[DFT (LDA)] filled skutterudite CeFe4P12 (Im-3), compare: mixture: volume in LDA = 13.21 Å³ per atom, formation energy in LDA = -0.814 eV per atom
[r2SCAN linear response, mean field] CuFeO(AsO4) (C2/c), transition: Néel: mean-field Néel temperature by linear response = 386 K
[DFT-PBE] ScNbNi2Si2 (Pmc21), no spin: volume = 14 Å³/atom
[DFT-r2SCAN] CdBeTe2 (Pna21): density = 5.54 g/cm³, energy above competing phases = 22 meV/atom, cohesive energy = 2.85 eV/atom
[HSEsol] AgCuB2S4 (Pc): net moment = 0.0 μB/atom
[r2SCAN+U+rVV10] FeZrCl6 (C2/c): volume = 25 Å³/atom; vs measured: FeZrCl6 (P-31c): volume 25.20 Å³/atom (diffraction)
[r2SCAN+D4] MoO2(OH)2 (Fmm2): net moment = 0.0 μB/atom
[DFT-r2SCAN] Au3Cd4 (I-43d): net moment = 0.0 μB/atom
[r2SCAN+U] CsFe3O4 (I41/amd): density = 3.49 g/cm³, energy above competing phases = 94 meV/atom
[DFT-PBE] barium monoferrite (P6322): net moment = 0.0 μB/atom
[r2SCAN+U] LiMnVO4 (Imma): calculated band gap = 2.0 eV
[r2SCAN+rVV10] LiInSi2Se6 (Fdd2): density = 4.09 g/cm³, energy above competing phases = 61 meV/atom, cohesive energy = 3.67 eV/atom